DFT results

| crystal | symmetry | system | measured | method | result |
|---|---|---|---|---|---|
| BSiGeAs | P-4 | 2 + 2 superlattice | - | HSE06 | density 4.570 g cm⁻³; mean nearest-neighbor separation 2.141 angstrom; a-axis length 5.157 angstrom; length of lattice vector c 10.19 angstrom; average distance from Si to its 2 nearest neighbors 2.033 angstrom; average distance from Ge to its 2 nearest neighbors 2.081 angstrom |
| intermetallic Pt₂Ni | I4/mmm | - | - | HSE06 | density of states within about 0.4 eV of the Fermi energy 0.370 states/eV per atom; electron spin polarization in an energy window around EF -21.58 %; maximum site-projected spin moment 1.309 Bohr magnetons |
| intermetallic Mo₂NiPt | P2/m | superlattice with a 2 + 2 repeat | - | PBEsol | Debye temperature from elastic constants 405.4 K |
| TiPdGe | Pnma | - | TiPdGe (P-62m): volume 15.52 Å³/atom (293 K, diffraction) | PBEsol | V/N 15.2 Å3/atom |
| ordered Pd₃Se₀.₅S₀.₅ | Amm2 | superlattice with a 1 + 1 repeat | - | HISS | V/N 16.1 Å3/atom |
| intermetallic MnFe₃ | P4/mmm | - | - | BLYP | magnetization M 1.80 μ_B/atom |
| ordered TaMo₁.₅W₁.₅ | Pmmn | superlattice with a 2 + 2 repeat | - | PBEsol | density of states within about 0.4 eV of the Fermi energy 0.447 states/eV per atom |
| marcasite OsN₂ | - | - | - | r2SCAN | density of states within about 0.4 eV of the Fermi energy 0.324 states/eV per atom; Voigt–Reuss–Hill shear modulus 241.7 GPa; Hill-averaged Young's modulus 599.7 GPa; Poisson's ratio from the Hill-averaged bulk and shear moduli 0.240; longitudinal sound speed in the polycrystalline material 7.281 km s⁻¹; polycrystalline shear wave velocity 4.256 km s⁻¹ |
| ordered Ba₀.₅Sr₀.₅S₃ | Pc | superlattice with a 2 + 2 repeat | - | PET-MAD-S 1.6 (machine-learned potential) | V/N 26.9 Å3/atom |
| WBC | P2/m | superlattice with a 1 + 1 repeat | - | HISS | density of states within about 0.4 eV of the Fermi energy 0.224 states/eV per atom |
| intermetallic YPtPdIn | P6₃mc | - | - | LDA | calculated VBM–CBM gap 0.00 eV |
| intermetallic HfSn₂ | Cmcm | - | - | r2SCAN | V/N 22.7 Å3/atom |